Computed values

- ScMg5 (C2/m): DFT-r2SCAN cell volume per atom 22.9 Å³/atom
- RbNa2NpCl6 (R3): r2SCAN+rVV10 cell volume per atom 28.8 Å³/atom
- C10H8Cl2Fe (C2/c): r2SCAN+rVV10 electron mass in a direction 18° away from the perpendicular to the b–c plane 0.62 m0, electron effective mass along b 20 m0, electron m* at 18° relative to the c axis 24 m0
- Cs3Ce2PuTe6 (C2/m): r2SCAN+rVV10 theoretical Eg (direct) 0.47 eV, theoretical Eg^SOC 0.54 eV
- C21H15NO3 (P-1): r2SCAN+rVV10 electron mass in a direction 33° away from the perpendicular to the b–c plane 23 m0, me* (17° from [111]) 49 m0
- MnNiPdGa (F-43m): DFT-r2SCAN electronic DOS at the Fermi energy 0.57 per eV per atom
- AlTa3S6 (P6_3/mcm): DFT-r2SCAN average QTAIM charge of Al 2.37 e, average QTAIM charge of Ta 1.59 e, average QTAIM charge of S -1.19 e
- scolecite (CaAl2Si3O10·3H2O): DFT-r2SCAN cell volume per atom 11.4 Å³/atom [experiment: volume = 11.46 Å³/atom (293 K, diffraction)]
- BaCr2P2 (I4/mmm): DFT-r2SCAN d(log moment)/d(log volume) 0.71, bulk modulus B 60.8 GPa
- Li2(SH)(SeH) (Pmc2_1): DFT-r2SCAN electron band mass 0.47 m0
- C6H12CaO12S2 (P-1): r2SCAN+rVV10 electron band mass 9.00 m0
- Fe4Au (I4/m): DFT-r2SCAN saturation magnetic polarisation Js 2.04 T, Fermi-level spin polarization -56 %
- K2UPu2Se6 (C2/m): DFT-HSE06 theoretical Eg (direct) 1.88 eV
- C12H14Cl2 (P2_1/c): r2SCAN+rVV10 second-order elastic constant C44 17.4 GPa, second-order elastic constant C55 8.0 GPa, second-order elastic constant C66 5.4 GPa, second-order elastic constant C15 -1.4 GPa, second-order elastic constant C25 4.5 GPa, second-order elastic constant C35 2.7 GPa
- Ti3Mn (P4/mmm): DFT-r2SCAN ε′(633 nm) 9.3, imaginary permittivity ε″ at 633 nm 23
- AgZn3 (Imm2): DFT-r2SCAN average QTAIM charge of Ag -0.31 e, average QTAIM charge of Zn 0.10 e
- Mg6Rh5Sn (Immm): DFT-r2SCAN absorption cross section per particle volume (C_abs/V) for a small sphere immersed in water, 400 to 700 nm 24 μm²/μm³, absorption cross section per particle volume (C_abs/V) for a small sphere immersed in water, 700 to 1350 nm 4.0 μm²/μm³
- Pr3EuAl4O12 (C2): DFT-r2SCAN magnetic moment at the europium sites with the 4f moments of praseodymium omitted 6.04 Bohr magnetons
- CeMgSbN (P4/nmm): DFT-r2SCAN electron DOS effective mass 10 m0, conduction band effective density of states Nc at room temperature 8.3e+20 cm^-3, ΔE to next CB 0.00 eV, hole mass 0.47 m0, valence band DOS mass 1.9 m0, hole effective density of states (Nv) at room temperature 6.5e+19 cm^-3
- Y3FeAlS7 (P6_3): DFT-r2SCAN distance to the convex hull 18 meV atom⁻¹, crystal binding energy relative to isolated atoms 5.29 eV atom⁻¹, density 3.87 g/cm³
- YMg2Pt9 (P4/mmm): DFT-r2SCAN unscreened Drude plasma frequency ħω_p 4.87 eV, lowest of the three principal unscreened plasma energies 3.79 eV, total solar absorptance of an opaque surface 35 %, luminous transmittance of a 10 nm thick film 15 %, spectral extent of optical hyperbolicity 0.00 eV, avg. Im ε_inter for λ from 800 to 2500 nm 37
- Sc3Zr3FeBi2 (P-62m): DFT-r2SCAN minimum zirconium–iron bond distance d_min 2.66 Å, minimum scandium–iron bond distance d_min 3.06 Å, minimum zirconium–bismuth bond distance d_min 3.09 Å
- SnRuS (P21/c): DFT-r2SCAN D(EF) with spin-orbit interaction 0.42 per eV per atom
- AgScSbS4 (Imma), Sb-121 Mossbauer data: DFT-r2SCAN Sb isomer shift δ (vs. InSb) -3.83 mm/s, Sb Mössbauer quadrupole coupling constant e²qQ 1.82 mm/s, Vzz at the Sb nucleus -4.15 ×10²¹ V/m², quadrupole asymmetry parameter for antimony 0.50